First-principles data

Crystal, Space group, Case, observed, Method, Result
tetragonal BaLa2Cu, "P4mm, no. 99", cell parameters taken from BaLa2Ag, -, LDA (VWN), density of states N(E) averaged over approximately EF ± 0.2 eV 1.416 states/eV per atom; average vF 2.531 10⁵ m/s
LaTiPt2Ge2, P-3m1, -, -, HSE06, density of states N(E) averaged over approximately EF ± 0.2 eV 0.421 states/eV per atom; G_VRH 51.48 GPa; VRH Young's modulus 136.8 GPa; elastic stiffness coefficient c11 260.4 GPa; elastic stiffness coefficient c12 135.8 GPa; elastic stiffness coefficient c13 71.84 GPa
tetragonal SrNb2Au2, "I4/mmm, no. 139", -, -, PBEsol, density of states N(E) averaged over approximately EF ± 0.2 eV 1.004 states/eV per atom
Pt, -, uniaxially strained by +1% along [111], "unstrained Pt (Fm-3m): plasma energy 5.15 eV (Drude fit by eye to infrared optical constants), plasma energy 5.1 eV; unstrained Pt (fcc, Fm-3m): plasma energy 5.15 eV (optical)", r2SCAN+rVV10, density of states N(E) averaged over approximately EF ± 0.2 eV 1.742 states/eV per atom; average vF 4.317 10⁵ m/s; ħω_p (directional average) 8.991 eV; ωp (basal plane) 9.124 eV; ωp ∥ c 8.718 eV; directionally averaged resistivity–mean free path product 3.554 10⁻¹⁶ Ω m²
tetragonal Hf2PdIn, "P4/mmm, no. 123", cell parameters taken from Hf2CuIn, -, LDA, density of states N(E) averaged over approximately EF ± 0.2 eV 0.708 states/eV per atom; average vF 4.190 10⁵ m/s
A15 Nb3Pt, -, -, -, LDA, density of states N(E) averaged over approximately EF ± 0.2 eV 1.232 states/eV per atom
trigonal BaCaLi2Zn2, "P-3m1, no. 164", -, -, LDA, density of states N(E) averaged over approximately EF ± 0.2 eV 0.800 states/eV per atom
V3S2, I4/mmm, at 6 GPa, -, r2SCAN+rVV10, density of states N(E) averaged over approximately EF ± 0.2 eV 0.628 states/eV per atom
cubic ScTiMn4, "F-43m, no. 216", "(111)-plane biaxial strain: -3%, cell clamped out of plane", -, WC, density of states N(E) averaged over approximately EF ± 0.2 eV 1.228 states/eV per atom; DOS spin polarization near EF 22.83 %; maximum atom-resolved spin moment 0.580 μ_B
hexagonal V4GeSiN2, "P-6m2, no. 187", -, -, LDA, density of states N(E) averaged over approximately EF ± 0.2 eV 0.827 states/eV per atom
orthorhombic RhPt3, "Pmmm, no. 47", -, -, SCAN+rVV10, density of states N(E) averaged over approximately EF ± 0.2 eV 1.645 states/eV per atom; average vF 3.631 10⁵ m/s; ΔE (vs. Pm-3m phase) 4.19 meV/atom
tetragonal Nb2Pd, "I4/mcm, no. 140", -2.4% (001) biaxial strain, -, HSE06, density of states N(E) averaged over approximately EF ± 0.2 eV 0.854 states/eV per atom; E(ε) − E(0) 25.04 meV/atom; mean in-plane stress σ∥ (positive = tensile) -9.954 GPa
trigonal Lu2C, "P-3m1, no. 164", -, -, LDA+SOC, density of states N(E) averaged over approximately EF ± 0.2 eV 0.831 states/eV per atom; average vF 2.213 10⁵ m/s
Ta4W2Ti3, P-3m1, on the lattice of Ta4W2Mo3, -, HSE06, density of states N(E) averaged over approximately EF ± 0.2 eV 1.099 states/eV per atom
rhombohedral Pb2ZrTaO6, "R3m, no. 160", -, -, r2SCAN-L, density of states N(E) averaged over approximately EF ± 0.2 eV 0.446 states/eV per atom
tetragonal Ti3Au, "P4/mmm, no. 123", "(001)-plane biaxial strain: +2%, cell clamped out of plane", -, WC, density of states N(E) averaged over approximately EF ± 0.2 eV 1.094 states/eV per atom; average vF 1.969 10⁵ m/s
trigonal HfZrTiTe6, "P312, no. 149", -, -, rVV10, density of states N(E) averaged over approximately EF ± 0.2 eV 0.427 states/eV per atom; G_VRH 19.16 GPa; VRH Young's modulus 47.66 GPa; elastic stiffness coefficient c11 71.55 GPa; elastic stiffness coefficient c12 17.58 GPa; elastic stiffness coefficient c13 15.79 GPa
BeCu2GeTe4, I-42m, -, -, r2SCAN+rVV10, density of states N(E) averaged over approximately EF ± 0.2 eV 0.105 states/eV per atom
orthorhombic TiTaSi2, "Pmc2_1, no. 26", -, -, optB86b-vdW, density of states N(E) averaged over approximately EF ± 0.2 eV 0.534 states/eV per atom
La2PtTe, R-3m, -, -, HSE06, density of states N(E) averaged over approximately EF ± 0.2 eV 0.393 states/eV per atom; average vF 2.893 10⁵ m/s; G_VRH 22.55 GPa; VRH Young's modulus 60.24 GPa; elastic stiffness coefficient c11 90.55 GPa; elastic stiffness coefficient c12 40.47 GPa
TiSn2Se6, C2/m, "-3% biaxial strain in the (001) plane, other dimensions held", -, r2SCAN+rVV10, density of states N(E) averaged over approximately EF ± 0.2 eV 0.163 states/eV per atom
orthorhombic Ir2CuPtAl4, "C222, no. 21", -, -, r2SCAN, density of states N(E) averaged over approximately EF ± 0.2 eV 0.297 states/eV per atom
orthorhombic Li2Al, "Cmmm, no. 65", -, -, vdW-DF-C09, density of states N(E) averaged over approximately EF ± 0.2 eV 0.287 states/eV per atom
tetragonal ordered Sn0.25Ge0.75, "P-4m2, no. 115", "+1.12% shear, axes [110] and [001]", -, r2SCAN-L, density of states N(E) averaged over approximately EF ± 0.2 eV 0.039 states/eV per atom